Computed values

Q: What does optB86b-vdW give for the (110) surface of TiRhCuSn (F-43m) (8.8 Å film)?
A: The calculated bandgap energy is 0.0 eV.

Q: What does r2SCAN give for Ta₃VCr₂Co₂ (I4mm)?
A: The theoretical density is 12.34 g cm⁻³, the ⟨dNN⟩ is 2.580 angstrom, the unit-cell parameter a is 4.297 angstrom, the c-axis length is 11.89 angstrom, the mean nearest-neighbour (NN) distance of tantalum for a coordination number of 14 is 2.791 angstrom and the mean nearest-neighbour (NN) distance of vanadium for a coordination number of 14 is 2.772 angstrom.

Q: What does PBEsol give for a (1 0 0)-oriented surface of NpOs₂Si₂ (I4/mmm) (6.2 Å film)?
A: The surface formation energy is 2.6 J m-2.

In experiments on Cd0.25Zn0.75S (alloy, P63mc), the band gap is 3.2 eV (film, optical absorption).
Q: What does PBEsol give for a (0 1 0)-oriented surface of CdZn₃S₄ (Cm) (9.6 Å film)?
A: The calculated bandgap energy is 2.3 eV.

Q: What does HSE06@PBE give for a two-dimensional structure of Sb₄Se₃Te₃ (Cm) (1 layer)?
A: The calculated lowest direct bandgap is 1.210 eV.

Task: estimate the r²SCAN+D3(BJ) result for ZrSnS2Te2 (P3m1).
Answer: unit-cell parameter a 3.836 angstrom and c-axis length 25.63 angstrom

Q: What does HSE06 give for the (11-20) surface of CaRuO3 (R-3c) (5.5 Å film) (remark: doubtful: the run may have ended in a false, metastable or unconverged electronic or spin state)?
A: The magnetic moment per atom is 0.0 Bohr magnetons per atom.

Q: What does HSE06 give for a neutral palladium-on-gold antisite (next to 1 Al, 7 Au and 4 Pd) in PdAu₃Al (C2/m) (30-atom cell, from the pure elements) (remark: doubtful: it includes the strain energy of another functional's geometry)?
A: The E_f is -0.4 eV.

Q: What does SevenNet-0 (machine-learned potential) give for Zr₂PdSi₂ (Immm)?
A: The arithmetic mean of the Voigt and Reuss shear moduli is 57.02 GPa, the E_VRH is 152.5 GPa, the VRH Poisson's ratio is 0.338, the longitudinal sound velocity vl (polycrystalline) is 5.903 km s⁻¹, the isotropic aggregate VS is 2.923 km s⁻¹ and the Debye temperature from elastic constants is 378.6 K.

Task: estimate the MS1 result for Ca2ScBiO6 (P21/c) (remark: doubtful: it includes the strain energy of another functional's geometry).
Answer: ΔHf -2.6 eV/atom

Q: What does TASK give for a two-dimensional structure of silicon carbide (SiC) (R3m) (3 layers)?
A: The me* is 0.40 m0.

Q: What does SevenNet-0 (machine-learned potential) give for the (11-20) surface of SrAgBi (R-3m) (5.0 Å film)?
A: The surface formation energy is 0.5 J m-2.

Task: estimate the HSE06 result for a (1 1 0)-oriented surface of FePt₄ (I4/m) (4.3 Å film).
Answer: magnetic moment per atom 1.1 Bohr magnetons per atom

Task: estimate the PBEsol result for the (110) surface of AuSb (Fm-3m) (6.0 Å film).
Answer: surface formation energy 0.7 J m-2

Task: estimate the HSE06 result for Sc₃Pd₂Zn (P4/mmm).
Answer: density of states N(E) averaged over approximately EF ± 0.2 eV 0.433 states/eV per atom

Q: What does TM give for a tantalum atom occupying a nickel lattice site in hexagonal Ni₃Sn (1 in 18)?
A: The density of states N(E) averaged over approximately EF ± 0.4 eV is 0.763 states/eV per atom.

Task: estimate the MACE-MPA-0 (machine-learned potential) result for a neutral iodine vacancy defect in Rb₃OI (P6₃/mmc) (30-atom cell, from the pure elements).
Answer: E_f 3.6 eV

Task: estimate the TM result for a neutral Nb vacancy in NbTi2Si3C6 (P3m1) (48-atom cell).
Answer: density of states N(E) averaged over approximately EF ± 0.4 eV 0.162 states/eV per atom

Q: What does rSCAN give for a (1 0 0)-oriented surface of SnPtO₄ (Cmmm) (13.1 Å film)?
A: The EA is 7.0 eV.

Q: What does PBEsol give for the (100) surface of Ti8Zn (I4/mmm) (8.6 Å film)?
A: The surface formation energy is 2.2 J m-2.

Task: estimate the r2SCAN result for the (110) surface of Ti3V (Cmcm) (10.8 Å film).
Answer: workfunction 3.3 eV

Q: What does r²SCAN0 give for Sc2BiSbTe6 (P1)?
A: The calculated widest gap in the density of states around EF is 1.930 eV and the calculated electronic gap between occupied and empty levels is 1.930 eV.

Q: What does PBEsol give for a (1 1 0)-oriented surface of K₃BP₂ (C2/c) (6.2 Å film)?
A: The EA is 1.5 eV.

Task: estimate the HSE06 result for a slab cut parallel to the (100) plane of Pb₂SnS₃ (about 8 Å thick ({110} on the underlying cubic axes), with Hg for the outermost Pb).
Answer: EA 4.5 eV